Compound, Space group, Case, Functional, Remark, Result, lab value
trigonal In2GaN3, "P-3m1, No. 164", at 20 GPa, r2SCAN meta-GGA, without LO-TO splitting, top zone-centre optical mode 660 cm-1, -
Rh7Ga, Fm-3m, -, r2SCAN meta-GGA, doubtful, average DOS within approximately ±0.2 eV of the Fermi level 1.043 states/eV per atom, -
orthorhombic CrB4, "Immm, No. 71", "biaxial ε_∥ = +0.8%, (001) plane", PET-OMAD-S (machine-learned potential), -, softest optical mode frequency at q = 0 (negative if unstable) 423.0 cm-1, -
orthorhombic SrRuFeGe2, "F222, No. 22", -, r2SCAN meta-GGA, -, volume per atom 19 Å3/atom, -
monoclinic CaSbO2Cl, "P2_1/m, No. 11", "biaxial ε_∥ = -1%, (001) plane", evGW@r²SCAN, -, theoretical lowest direct bandgap 6.099 eV, -
rhombohedral Na2ScInCl6, "R3, No. 146", -, HSE06 hybrid DFT, -, theoretical lowest direct bandgap 4.022 eV, -
In4Al3Sb4As3, R3m, -, MACE-MPA-0 (machine-learned potential), -, "elastic constant C44 16.34 GPa; ν_VRH 0.316; empirical-model Hv 2.934 GPa; longitudinal sound speed in the polycrystalline material 3.842 km/s; speed of sound (shear waves, polycrystal) 1.993 km/s; Debye temperature Θ_D from the average sound velocity 212.9 K", -
cubic AuZnGe, "F-43m, No. 216", -, AM05, -, volume per atom 18 Å3/atom, -
fcc Ag, -, "(110) biaxial strain, ε_∥ = +1.5%, ε_⊥ = 0", SCC-DFTB (tight binding), -, average DOS within approximately ±0.2 eV of the Fermi level 0.346 states/eV per atom; average Fermi velocity 11.53 10⁵ m/s; ΔE vs. the undeformed cell 5.969 meV per atom; mean biaxial stress (tension positive) 3.222 GPa, -
monoclinic Sc2S3, "C2/m, No. 12", -, DFT (PBEsol), doubtful, static ε_r 21, -
trigonal SrCa2P2, "P-3m1, No. 164", -, r2SCAN meta-GGA, -, hole effective mass (harmonic mean over directions) 0.781 mₑ; VRH shear modulus G 25.17 GPa; isotropic Young's modulus in the Voigt–Reuss–Hill (VRH) scheme 63.41 GPa; elastic constant C11 81.26 GPa; elastic constant C12 35.52 GPa, -
InAl3Sb4, I-42m, -1% biaxial strain in the (100) plane, PET-OMAD-S (machine-learned potential), -, volume per atom 30 Å3/atom, -
trigonal Mg3Be3Se4Te2, "P3m1, No. 156", -, HSE06 hybrid DFT, -, electron effective mass 0.23 mₑ, -
orthorhombic BiNO2F6, "Cmmm, No. 65", at 1.5 GPa, HSE06+D3, without LO-TO splitting, top zone-centre optical mode 2609 cm-1, -
Pb8S3Se4Te, R3m, -, HSE06 hybrid DFT, -, theoretical lowest direct bandgap 0.844 eV, -
TiMnAl2, P4/mmm, -, optB88-vdW, -, magnetic moment per atom 0.6 Bohr magnetons per atom, -
K3LuV2O8, P-3m1, -, DFT (PBEsol), -, volume per atom 16 Å3/atom, "volume = 16.07 Å³/atom (293 K, diffraction)"
orthorhombic GaGe, "Cmc2_1, No. 36", -, r2SCAN meta-GGA, -, "average DOS within approximately ±0.2 eV of the Fermi level 0.150 states/eV per atom; Drude plasma energy ħω_p averaged over directions 5.372 eV; bulk resistivity × MFP, directional mean 23.88 10⁻¹⁶ Ω m²; average Fermi velocity 10.56 10⁵ m/s", -
orthorhombic Nb2CuSi2, "Immm, No. 71", -, r2SCAN meta-GGA, -, ΔE_f -0.6 eV atom⁻¹, -
TaAu3, P63/mmc, on the lattice of TaRh3, LAK, "doubtful: the average over energy may be far from the value at the Fermi level itself, and can even change the other way", average DOS within approximately ±0.2 eV of the Fermi level 0.627 states/eV per atom, -
rhombohedral Al3B2P3As2, "R3m, No. 160", "(0001) biaxial strain, ε_∥ = +1.5%, ε_⊥ = 0", MACE-MPA-0 (machine-learned potential), -, softest optical mode frequency at q = 0 (negative if unstable) 66.28 cm-1, -
B1 AlN, -, "biaxial ε_∥ = -1.2%, (001) plane", r²SCAN+D3(BJ)-ATM, -, ΔE vs. the undeformed cell 4.048 meV per atom; mean biaxial stress (tension positive) -6.798 GPa, -
tetragonal Ga2AlBP4, "I-42m, No. 121", -, PBEsol+D3, -, volume per atom 18 Å3/atom, -
orthorhombic NbRuIrCo, "Pmmm, No. 47", "biaxial ε_∥ = +0.8%, (001) plane", r²SCAN+rVV10, -, volume per atom 14 Å3/atom, -